Benchmark for Ni2As2O7 (P1)

Volume
- calculated, r2SCAN+U: 11.47 Å³/atom
- lab: 11.44 Å³/atom (295 K, diffraction)